LaBi2O4Br (space group P4/mmm)
functional: DFT-PBEsol
theoretical band gap: 1.0 eV

tetragonal Li₃GaI₄ (space group No. 139)
functional: DFT (LDA)
electron effective mass: 0.20 m₀

Rb2Na2SeTe (space group P4mm)
functional: DFT-PBEsol
theoretical band gap: 1.8 eV

trigonal TiZrPtSe₆ (space group No. 149)
functional: optB88-vdW
lowest zone-center optical phonon frequency (negative if imaginary): -57.18 cm^-1

Mg2NiIr (space group Fm-3m)
functional: DFT (r2SCAN)
DOS near EF (about ±0.2 eV): 0.390 states/eV per atom
average vF: 6.780 10⁵ m/s
arithmetic mean of the Voigt and Reuss shear moduli: 63.64 GPa
E_VRH: 164.0 GPa
elastic modulus C11: 175.8 GPa
elastic modulus C12: 105.8 GPa

tetragonal NiMgGe (space group No. 129)
functional: DFT (r2SCAN)
(ρλ)_c: 11.53 10⁻¹⁶ Ω m²

YIrGa5 (space group P4/mmm)
functional: MACE-MPA-0 (machine-learned potential)
arithmetic mean of the Voigt and Reuss shear moduli: 48.62 GPa
E_VRH: 122.4 GPa
elastic modulus C11: 162.6 GPa
elastic modulus C12: 31.28 GPa
elastic modulus C13: 59.42 GPa
elastic modulus C33: 135.9 GPa

monoclinic Hf₆TaNbAl₄ (space group No. 12)
functional: DFT-PBEsol
bulk modulus: 131 GPa

orthorhombic Ga₃AlPAs₃ (space group No. 25)
functional: DFT-PBEsol
E_form: -0.4 eV atom⁻¹

trigonal Co₂Sn₃ (space group No. 164)
functional: hybrid DFT (HSE06)
theoretical band gap: 0.0 eV

GaAl2N3 (space group Immm), +1.5% biaxial strain in the (010) plane
functional: G0W0+BSE
refractive index at λ = 589 nm from the Bethe–Salpeter equation: 2.398
experiment: GaAl2N3 (alloy, P63mc): refractive index 2.211 (film, along c, prism coupling at 632.8 nm)

rhombohedral CuSiAsTe (space group No. 160)
functional: SevenNet-0 (machine-learned potential)
elastic modulus C44: 8.47 GPa
Poisson's ratio (Hill): 0.420
longitudinal sound velocity vl (polycrystalline): 3.683 km s⁻¹
transverse wave speed cT in a polycrystalline solid: 1.366 km s⁻¹
Debye temperature from elastic wave velocities: 160.6 K